Simulation summary

In the lab, CdGeP2 (I-42d) shows a volume of 22.15 Å³/atom (diffraction). We ran GGA-PBE on chalcopyrite CdGeP2 and found that its volume is 23.1 Å³ per atom. When the (110) facet of B1 AlN (8.6 Å thick film) is calculated with SevenNet-l3i5 (machine-learned potential), the surface energy is 3.03 J/m².